Calculated properties

## Ta12La2O33 (space group Cmmm, #65)
r2SCAN results
heat of formation: -3.2 eV atom⁻¹

## Cu4Pt6Ir5 (space group P-3m1, #164)
r2SCAN results
ΔE vs. competing phases: 38 meV/atom
cohesive energy Ec: 5.74 eV atom⁻¹
N(EF): 0.68 per eV per atom

## Rb4TeSe (space group P21/m)
r²SCAN+rVV10 results
Wulff-shape surface energy Σγ_hkl A_hkl/ΣA_hkl: 0.28 J m⁻²
largest {hkl} Wulff area fraction: 24 %
ECS flatness: 1.03
elongation of the equilibrium morphology: 1.09
Wulff crystal sphericity: 0.93
formation energy of a 5-nanometer particle: -1.131 eV atom⁻¹

## Cu2HfSi2 (space group Cmcm, #63)
r2SCAN results
calculated density: 8.39 g/cm³
ΔE vs. competing phases: 52 meV/atom
cohesive energy Ec: 5.06 eV atom⁻¹
N(EF): 0.30 per eV per atom

## NiHN3O9 (space group Pc, #7)
r²SCAN+U+rVV10 results
volume: 11 Å³ per atom

## beta-lithium orthotantalate, H interstitial defect (H_i)
derived from HSE06, and from the study of a defect (r²SCAN, against HSE06's band edges) results
defect formation energy of hydrogen in the +1 charge state at the hydrogen donor transition level: 2.57 eV

## Sr3TeS2 (space group C2/m, #12)
r²SCAN+rVV10 results
shear modulus: 30 GPa
modulus of elasticity: 75 GPa

## CaZn2MnN16H32Cl8 (space group P2/m)
r²SCAN+rVV10 results
shear modulus: 14 GPa

## TiGaGdO5 (space group Pbam, #55)
r²SCAN+U results
volume: 12 Å³ per atom

## Y6In2HfN9 (space group P-31m)
r2SCAN results
calculated density: 7.14 g/cm³
ΔE vs. competing phases: 85 meV/atom
cohesive energy Ec: 5.87 eV atom⁻¹
N(EF): 0.13 per eV per atom

## In8Ge6BPO28(10-1) slab (space group Cm, #8)
r2SCAN results
remark: may be polar
specific surface energy: 1.1 J m⁻²

## VNb4Si3 (space group I4/mcm, #140)
r2SCAN results
bulk modulus B: 199 GPa

## MoB2O6 (space group Pnma)
r2SCAN results
volume: 12 Å³ per atom

## OsNdGeSi2(112) slab (space group I4mm, #107)
r2SCAN results
specific surface energy: 1.5 J m⁻²

## LiSb3O8 (space group Immm, #71)
HSE06 results
volume: 11 Å³ per atom
experiment: LiSb3O8 (P21/c): volume = 11.20 Å³/atom (diffraction)

## W2P (space group P2_1/m, #11)
r2SCAN results
magnetization M: 0.0 μB per atom